We ran LDA on hexagonal In9Ni2K (P6/mmm, No. 191) and found that its mean atomic volume is 22.7 Å³/atom. Measurements on it find a volume of 23.64 Å³/atom (293 K, diffraction).
When trigonal Te (P3121) is calculated with CHGNet 0.3.0 (machine-learned potential) (remark: doubtful: it relaxed to a cell whose proportions differ from the given one's by over 8%), the mean atomic volume is 38.3 Å³/atom. In experiments on it, the volume is 33.99 Å³/atom (diffraction).
We ran PBE on GeZrO4 (P4/nbm) and found that its mean atomic volume is 10.6 Å³/atom. When GeZrO4 (I41/a) is measured, the volume is 10.41 Å³/atom (diffraction).
We ran PBEsol on orthorhombic Al3Ga2P2As3 (Imm2, No. 44) and found that its mean atomic volume is 21.8 Å³/atom.